{"formula": "MoHf2C3", "sg": "P6_3mc, no. 186", "case": "+3% uniaxial strain along [11-20]", "xc": "GGA-PBEsol", "V/N [Å3/atom]": 14}
{"formula": "Ir3Ni5Ge2Si6", "sg": "Pm, no. 6", "case": "+2% biaxial strain in the (001) plane", "xc": "GGA-PBE", "V/N [Å3/atom]": 14}
{"formula": "Ga3InO6", "sg": "R3", "xc": "r²SCAN", "V/N [Å3/atom]": 10}
{"formula": "TiMo2TaTe8", "sg": "Pmm2, no. 25", "xc": "rev-vdW-DF2", "V/N [Å3/atom]": 26}
{"formula": "Ag2Nb3S6Te", "sg": "Amm2, no. 38", "xc": "PET-OMAD-S (machine-learned potential)", "V/N [Å3/atom]": 19}
{"formula": "paraelectric LN", "xc": "GGA-PBE", "V/N [Å3/atom]": 11, "measured": "volume = 10.29 Å³/atom (diffraction)"}
{"formula": "NaAgFBr", "sg": "R3m, no. 160", "xc": "WC", "V/N [Å3/atom]": 19}
{"formula": "GaAl2N3", "sg": "P3m1", "xc": "DFT-LDA", "V/N [Å3/atom]": 11}
{"formula": "GeSiO4", "sg": "I4_1md, no. 109", "xc": "SevenNet-l3i5 (machine-learned potential)", "V/N [Å3/atom]": 9}
{"formula": "HfTaTi2Si4", "sg": "Pmmm", "xc": "GGA-PBEsol", "V/N [Å3/atom]": 15}
{"formula": "hcp osmium", "case": "at 2.5 GPa", "xc": "GGA-PBEsol", "V/N [Å3/atom]": 14, "measured": "Os (P63/mmc) at ambient pressure: volume = 13.99 Å³/atom (diffraction)"}
{"formula": "NiSi2", "sg": "Fm-3m", "xc": "PET-MAD-S 1.6 (machine-learned potential)", "V/N [Å3/atom]": 13, "measured": "volume = 13.17 Å³/atom (diffraction)"}
{"formula": "GaAl2P3", "sg": "P3m1, no. 156", "xc": "PET-MAD-S 1.6 (machine-learned potential)", "V/N [Å3/atom]": 20}
{"formula": "Zn7S4Se3", "sg": "R3m, no. 160", "case": "-0.75% biaxial strain in the (0001) plane", "xc": "Stillinger-Weber (force field)", "V/N [Å3/atom]": 21}
{"formula": "Ru4GeSi3", "sg": "R3, no. 146", "xc": "PET-OMat-S (machine-learned potential)", "V/N [Å3/atom]": 14}
{"formula": "Mo4SSe7", "sg": "Pm, no. 6", "case": "-2.4% uniaxial strain along [100]", "xc": "PET-MAD-S 1.6+D3(BJ) (machine-learned potential)", "V/N [Å3/atom]": 20}